Computed values

crystal	symmetry	method	remark	E$_{f}$ [eV per atom]	lab value
HgCd$_{6}$S$_{6}$Se	#160	DFT-LDA	doubtful: it includes the strain energy of another functional's geometry	-0.58	-
SrCu4P2	R-3m	DFT-LDA	doubtful: it includes the strain energy of another functional's geometry	-0.43	-
Ta4SnC2As	P-6m2	SCAN	-	-0.48	-
WV$_{2}$Ge$_{2}$Si$_{4}$	#21	BEEF-vdW	-	-0.24	-
Sn$_{2}$Rh$_{3}$Ba	#191	r2SCAN meta-GGA	-	-0.59	-
CaSr$_{3}$S$_{4}$	#65	AM05	-	-2.08	-
YIrH6	R-3m	rVV10	-	-0.45	-
Fe$_{4}$MnEr	#216	DFT (PBEsol)	-	0.10	-
VGe2W3	P4/mmm	MACE-MPA-0 (machine-learned potential)	-	0.14	-
InCu$_{2}$Pd$_{3}$	#187	mBEEF	doubtful: it includes the strain energy of another functional's geometry	0.08	-
NaNCO	#160	r2SCAN meta-GGA	-	-1.08	formation enthalpy = -1.05 eV/atom (298.15 K, critically evaluated thermochemical data)
AuAgNa$_{6}$O$_{2}$	#187	WC	doubtful: it includes the strain energy of another functional's geometry	-0.56	-
In$_{3}$Ir$_{3}$Zr$_{2}$HfMg$_{3}$	#44	DFT-LDA	doubtful: it includes the strain energy of another functional's geometry	-0.50	-
InLaS$_{2}$	#38	DFT-LDA	-	-1.58	-
SnCd$_{2}$LaGe	#107	r2SCAN-L	-	-0.38	-
BiAgLiAsO$_{6}$	#146	SevenNet-0 (machine-learned potential)	-	-1.06	-
Zn$_{4}$Li$_{4}$As$_{3}$P	#8	HSE06 hybrid DFT	-	-0.59	-
ZnBaO$_{2}$	#166	SevenNet-l3i5 (machine-learned potential)	-	-1.94	-
Mo$_{5}$Ta$_{3}$	#229	DFT (PBEsol)	-	-0.16	-
NbKS$_{2}$	#187	SCAN	doubtful: it includes the strain energy of another functional's geometry	-1.42	-
GaCa$_{2}$Si	#38	r2SCAN meta-GGA	-	-0.60	-
MgCa$_{2}$Sr$_{2}$Ba	#119	r2SCAN meta-GGA	-	0.00	-
Zr$_{3}$HfP$_{4}$	#221	r2SCAN+rVV10+SOC	-	-1.50	-
InCdRhIr	#216	LDA+SOC	-	-0.12	-
HfSnSe4	C2/m	DFT-LDA	doubtful: it includes the strain energy of another functional's geometry	-0.76	-
HgSiF$_{6}$	#148	DFT-LDA	-	-2.71	-
In$_{2}$Ba$_{3}$As$_{4}$	#12	PET-MAD-S 1.6 (machine-learned potential)	-	-1.06	-
MgCu$_{2}$Sr$_{2}$O$_{2}$Se$_{2}$	#139	MACE-MPA-0+D3(BJ) (machine-learned potential)	-	-1.80	-
Cu2GeSe3	Cc	DFT-LDA	-	-0.23	formation enthalpy = -170 kJ/mol (at 298 K, by electromotive force measurements)
LaInSe3	P21/m	r2SCAN meta-GGA	-	-1.45	-
SnAlLa$_{2}$	#38	HSE06 hybrid DFT	-	-0.75	-
IrRu	#187	LDA+SOC	-	-0.03	-